DFT results

1. LiSnAs (space group R-3m), neutral Sn vacancy, 24-atom cell: TPSS calculated gap between filled and empty levels 0.000 eV
2. MgCd2Zn2Se5 (space group R3m), (11-20) surface, 6.2 Å film: r²SCAN+D3(BJ)-ATM surface energy 0.51 J/m²
3. Zn2CdSTeSe (space group Cm, No. 8): rVV10 (remark: doubtful: it includes the strain energy of another functional's geometry) energy of mixing from CdZn2STe2 and CdZn2SSe2 in the P3m1 structure 5.590 meV/atom
4. NbRbFr2Te4(100) slab (space group I-42m, No. 121), 18.4 Å thick film: vdW-DF-cx (remark: doubtful: it includes the strain energy of another functional's geometry) surface energy 0.19 J/m²
5. ordered In0.5Ga0.5Se (space group Pmm2, No. 25), two-dimensional crystal, 1 layer thick: DFT (LDA) ionization potential 5.85 eV
6. AgAlO2 (space group P63/mmc): DFT-PBEsol calculated band gap 1.57 eV [experimental value: AgAlO2 (Pna21): band gap 2.95 eV (powder)]
7. Ti5Ge3 (space group P63/mcm, No. 193), niobium atom occupying a titanium lattice site (8-fold site), 1 out of 20: HSEsol density of states within about 0.4 eV of the Fermi level 0.419 states/eV per atom
8. Ag2BaSiS2Te2 (space group C2, No. 5): DFT-HSE06 volume 28.1 Å³ per atom
9. Cu3Ga3SiSe8 (space group P-4), Mn substituting for Cu (site 2 of 2), 1 in 6: HISS (remark: doubtful: the moment doesn't fit the electron count, so bands are partly filled on this k-mesh) calculated widest gap near the Fermi level 2.205 eV, calculated gap between filled and empty levels 0.000 eV, net spin moment of the cell 4.5 μB, largest spin moment on one atom 4.459 μB
10. Co3IrRu3 (space group P3m1, No. 156): DFT-r2SCAN lattice constant a 2.657 Å, lattice constant c 28.93 Å
11. HfTaN2 (space group P-3m1), (10-10) surface, 5.2 Å film: HSE12s work function 4.22 eV
12. Mg5Ag6Al (space group C2/m), neutral Mg-on-Ag antisite (next to 6 Ag, 2 Al and 6 Mg), 24-atom cell: HISS density of states within about 0.4 eV of the Fermi level 0.231 states/eV per atom